EuF2 in Fm-3m was studied in AM05 (remark: the same as its TO mode, since it is a metal in this method), where its LO phonon frequency at Γ equals 161 cm⁻¹. Measurements on it find a zone-centre LO phonon of 347 cm⁻¹ (fluorite, 298 K). BaMnO3 in P6_3mc (DFT+U geometry obtained with the r2SCAN functional) was studied in TASK, where its computed band-gap energy equals 2.73 eV. Heusler Ni2NbAl was studied in HSE06+D3, where its volume per atom equals 12.5 Å³/atom. Within HSE, chalcopyrite MgSiP2 in I-42d is found to have a heat of formation of -0.50 eV atom⁻¹. CuSe3Br in Pmna was studied in AM05, where its bulk modulus B equals 17 GPa. Within r2SCANh, cubic Hf3N4 in I-43d is found to have an aggregate shear modulus of 121 GPa, an isotropic Young's modulus of 307 GPa, a Poisson coefficient ν in the isotropic approximation of 0.268, a second-order elastic constant C11 of 413 GPa, a second-order elastic constant C12 of 125 GPa and a second-order elastic constant C13 of 125 GPa. Within PBE+D3, Ge-I is found to have a bulk modulus B of 63 GPa. As measured, it has a bulk modulus of 75 GPa (diamond, 300 K). Within PET-OMat (a learned potential that was trained on PBE), at its own relaxed structure and not DFT's, δ-AuSn is found to have a volume per atom of 23.9 Å³/atom. In the lab, AuSn (P63/mmc) shows a volume of 22.35 Å³/atom (diffraction). Within MS2, Hg3AsS4Cl in P63mc is found to have a volume per atom of 25.2 Å³/atom. B3 BeTe was studied in GGA-PBE, where its high-frequency dielectric constant ε_∞ equals 7.41. Experiment gives it an electronic permittivity of 7 (zinc blende, 298 K, infrared reflection). LiIO3 in P63 was studied in B3LYP, where its static relative permittivity equals 7.3. As measured, it has a static permittivity of 6.6 (for longitudinal-wave transducer element). trigonal LiNbO3 was studied in r2SCANh, where its computed band-gap energy equals 4.89 eV. Measurements on LiNbO3 (R3c) find a band gap of 4.0 eV (approximate value).